| Crystal | Symmetry | System | Theory | Remark | Result | experimental value |
|---|---|---|---|---|---|---|
| orthorhombic LaCrS3 | Pnma | (010)-oriented surface, 3.8 Å film | PBEsol | - | largest local magnetic moment (spin contribution) 1.626 Bohr magnetons | - |
| rhombohedral V2S3 | R-3c | (11-20)-oriented surface, 11.2 Å film | HSE06 | - | largest local magnetic moment (spin contribution) 1.944 Bohr magnetons | - |
| Y3MoO6 | R-3 | W substituting for Mo (site 2 of 2), 1 in 4 | PBEsol | - | largest local magnetic moment (spin contribution) 1.850 Bohr magnetons | - |
| trigonal RbGeSbBr6 | P312 | neutral Li in an interstitial position (Li(i)), 27-atom cell | MS1 | doubtful: the cell's symmetry or starting geometry may have kept it from a lower structure | largest local magnetic moment (spin contribution) 0.301 Bohr magnetons | - |
| Sr6Hf6HO17 | I422 | - | HISS | - | largest local magnetic moment (spin contribution) 0.067 Bohr magnetons | - |
| orthorhombic SrCuFe2F8 | Cmmm | - | PBEsol | - | largest local magnetic moment (spin contribution) 3.551 Bohr magnetons | - |
| rutile GeO2 | - | Ta on the Ge site (Ta(Ge)), 1 in 8 | HSE06 | doubtful: differences from other cells or methods may come from unequal k-meshes, smearings or other settings | largest local magnetic moment (spin contribution) 0.446 Bohr magnetons | - |
| trigonal LaNiO6At | P312 | neutral H in an interstitial position (H(i)), 27-atom cell | AM05+U | doubtful: differences from other cells or methods may come from unequal k-meshes, smearings or other settings | largest local magnetic moment (spin contribution) 0.213 Bohr magnetons | - |
| MnGa2Se4 | I-4 | - | TASK | - | largest local magnetic moment (spin contribution) 4.450 Bohr magnetons | ordered moment 4.8 μB (for Mn, neutron powder diffraction at 4.2 and 3 K) |
| 2H-VSe2 | P63/mmc | - | SCAN0 | - | largest local magnetic moment (spin contribution) 1.368 Bohr magnetons | - |
| rhombohedral Ba2TlNbO6 | R-3 | Rb on the Ba site (Rb(Ba)), 1 in 8 | r2SCAN | - | largest local magnetic moment (spin contribution) 0.053 Bohr magnetons | - |
| trigonal CsAgRuBr6 | P312 | - | HSE06 | doubtful: the cells may be in different spin or electronic states, so their differences needn't come from the stated change | largest local magnetic moment (spin contribution) 1.383 Bohr magnetons | - |
| KIrF6 | - | thin film exposing the (11-20) face, about 8 Å thick (on the ordered crystal's own axes), with Cl for the outermost F | HISS | - | largest local magnetic moment (spin contribution) 1.106 Bohr magnetons | - |
| V3PO7 | R3m | (11-20) surface, 8.0 Å film | HISS | - | largest local magnetic moment (spin contribution) 1.641 Bohr magnetons | - |
| tetragonal Sc4Ru3Fe | I4/mmm | (100)-oriented surface, 4.5 Å film | r2SCAN | - | largest local magnetic moment (spin contribution) 2.964 Bohr magnetons | - |
| orthorhombic Cs2RuF2I2Br2 | Fmmm | - | optB88-vdW | - | largest local magnetic moment (spin contribution) 1.478 Bohr magnetons | - |
| Fe2P2O7 | C2/m | (010) surface, 4.0 Å film | r2SCAN+rVV10 | - | largest local magnetic moment (spin contribution) 3.455 Bohr magnetons | - |
| 1T-VS2 | - | - | HSE06+D3(BJ) | - | largest local magnetic moment (spin contribution) 1.159 Bohr magnetons | - |
| NaFeGe2O6 | C2/c | (001) surface, 7.9 Å film | MS1 | not the ground state | largest local magnetic moment (spin contribution) 4.120 Bohr magnetons | - |
| wurtzite InN | P6_3mc | Re on the In site (Re(In)), 1 in 24 | M05-2X | - | largest local magnetic moment (spin contribution) 1.987 Bohr magnetons | - |
| Fe3O4 | Cmcm | - | HISS | not the ground state | largest local magnetic moment (spin contribution) 4.205 Bohr magnetons | Fe3O4 (Fd-3m): ordered moment 3.6 μB (single crystal, for Fe, 298 K, B (octahedral) site, possibly 1.2% Ti, room temperature uncertain) |
| MoMnAs | - | thin film exposing the (110) face, about 8 Å thick (on the ordered crystal's own axes) | r2SCAN | doubtful | largest local magnetic moment (spin contribution) 3.091 Bohr magnetons | - |
| monoclinic Gd5Se2O10Br3 | C2/m | - | r2SCAN | - | largest local magnetic moment (spin contribution) 6.928 Bohr magnetons | - |
| cubic perovskite KVF3 | - | - | vdW-DF-cx | not the ground state | largest local magnetic moment (spin contribution) 2.679 Bohr magnetons | - |
| MnCO3 | P2/c | - | LDA | not the ground state | largest local magnetic moment (spin contribution) 4.807 Bohr magnetons | MnCO3 (calcite, R-3c): ordered moment 5 μB (for Mn) |
| hexagonal GdCd3 | P6_3/mmc | (10-10)-oriented surface, 11.4 Å film | PBEsol+SOC | - | largest local magnetic moment (spin contribution) 6.776 Bohr magnetons; magnitude of the largest atomic orbital magnetic moment 0.288 Bohr magnetons | - |
| orthorhombic CrCl2I | Cmcm | - | LDA | not the ground state | largest local magnetic moment (spin contribution) 2.821 Bohr magnetons | - |
| orthorhombic CuTa2O6 | Imm2 | (100)-oriented surface, 11.3 Å film | HSEsol | - | largest local magnetic moment (spin contribution) 0.724 Bohr magnetons | - |
| Ho2CF2 | - | (11-20) film, about 7 Å thick, with Er for the outermost Ho | PBEsol | - | largest local magnetic moment (spin contribution) 3.782 Bohr magnetons | - |
| rhombohedral Na2PbMnCl6 | R3 | - | PBEsol | - | largest local magnetic moment (spin contribution) 4.418 Bohr magnetons | - |
| tetragonal LuFeNO | P4/mmm | - | HSE06 | - | largest local magnetic moment (spin contribution) 3.653 Bohr magnetons | - |
| NiWO4 | P21/c | - | PBEsol | - | largest local magnetic moment (spin contribution) 1.469 Bohr magnetons | NiWO4 (P2/c): ordered moment 2.25 μB (for Ni, by neutron diffraction, on a single crystal) |